formula & symmetry & system & experiment & theory & calculated bandgap energy [eV] \\
\hline
MoN & P63/mmc & +1.8% shear strain between [1-100] and [0001] & unstrained MoN (phase not stated): band gap = 0 eV (a metal, no gap) & vdW-DF2 & 0.00 \\
Bi3AsSeSTe4 & - & 2D slab, in the unit cell of Bi3SbSeSTe4 & - & PBE0@PBE & 1.72 \\
alpha-V2O5 & Pmmn & - & optical gap = 2.31 eV (powder, diffuse reflectance) & vdW-DF-cx & 1.68 \\
WHfO$_{4}$ & #4 & -1.5% biaxial strain parallel to (001) & - & PBE & 0.00 \\
In$_{2}$Cu$_{2}$O$_{5}$ & #194 & - & - & RPBE & 0.00 \\
SnCs$_{4}$S$_{4}$ & #215 & ε_[110] = +0.75%, uniaxial & - & PBE & 2.16 \\
Ga$_{5}$PAs$_{4}$ & #8 & - & Ga5PAs4 (alloy, F-43m): band gap = 1.62 eV (300 K) & r2SCAN & 1.19 \\
zinc-blende GaSb & F-43m & - & band gap = 0.8 eV (80 K, optical absorption edge) & HSE06 & 0.27 \\
ZnCdMg$_{2}$O$_{4}$ & #99 & ordered P4mm structure with 29% unlike-atom pairs & - & PBE0@PBE & 2.49 \\
GeSiO4 & Cmmm & +1% biaxial strain in the (001) plane & - & HSE06@PBE & 4.91 \\
GeSi4C5 & Cm & - & - & r2SCAN & 0.00 \\
cubic perovskite MgKF$_{3}$ & - & ε_[110] = -1.5%, uniaxial & - & PBE & 7.37 \\
GaS & - & two-dimensional crystal & - & PBE0@PBE & 3.96 \\
AgLiCl$_{2}$ & #166 & ε_[0001] = -3%, uniaxial & - & r2SCAN & 3.17 \\
Ga$_{7}$CCl$_{12}$ & #148 & - & - & r2SCAN+D4 & 0.00 \\
zincblende ZnS & #216 & - & band gap = 3.68 eV (cubic, 298 K) & HSE06 & 2.93 \\
ZrOSe & F-43m & - & - & HSE06@PBE & 2.36 \\
MoReS2Te2 & P-6m2 & - & - & PBEsol & 0.00 \\
ZrSe$_{2}$ & #137 & under 2 GPa & ZrSe2 (C6 (CdI2 type), P-3m1) at ambient pressure: optical gap = 1.2 eV (298 K) & PBEsol & 0.34 \\
NbTa$_{2}$TiN$_{4}$ & #10 & under 1.5 GPa & - & r2SCAN & 0.00 \\
wurtzite CdS & P63mc & +2% uniaxial strain along [11-20], other dimensions held & unstrained CdS (P63mc): band gap = 2.58 eV (at 1.3 K) & GLLB-SC & 2.39 \\
AlGa2P3 & I-4m2 & +2% biaxial strain in the (001) plane & - & HSE06@PBE & 2.02 \\
Ge$_{4}$SeTe$_{3}$ & #12 & under 4 GPa & - & PBEsol & 0.00 \\
AlLuSc$_{2}$O$_{6}$ & #187 & - & - & PBEsol & 3.45 \\